DFT results

crystal & symmetry & system & experiment & method & remark & result \\
\hline
SiTe2 & - & sheet & - & r²SCAN & - & ionization potential 5.4 eV \\
InSnVBr6 & P312 & S substituting for Br, 1 in 18 & - & GGA-PBEsol & - & calculated widest gap in the density of states around E$_F$ 0.390 eV; calculated energy separation between the highest filled and lowest empty states 0.000 eV \\
Ta$_2$AuAl (100) & I4/mmm & slab thickness = 9.7 Å & - & LDA & doubtful: it includes the strain energy of another functional's geometry & γ$_{surf}$ 2.5 J/m2 \\
YNiIn$_2$ & Cmcm & - & volume = 20.52 Å³/atom (diffraction) & PET-OMat-S (machine-learned potential) & - & volume 21 Å³/atom \\
Ti4CuGa5 & P4/m & (110) surface, 13.1 Å film & - & LDA & - & density of electronic states g(E) within roughly 0.2 eV on either side of the Fermi level 0.804 states/eV per atom \\
Sc$_4$ZnN$_3$ & P6$_3$/mmc & - & - & OFR2 & - & density of electronic states g(E) within roughly 0.4 eV on either side of the Fermi level 0.382 states/eV per atom \\
Sn$_4$Bi$_2$P (10$\bar{1}$1) & R$\bar{3}$m & slab thickness = 7.4 Å & - & TM & - & electron work function 4.1 eV \\
La2Ag3GaAl4 & P-4m2 & neutral Al-on-La antisite, 30-atom cell, from the pure elements & - & GGA-PBEsol & - & E$_{form}$ 3.4 eV \\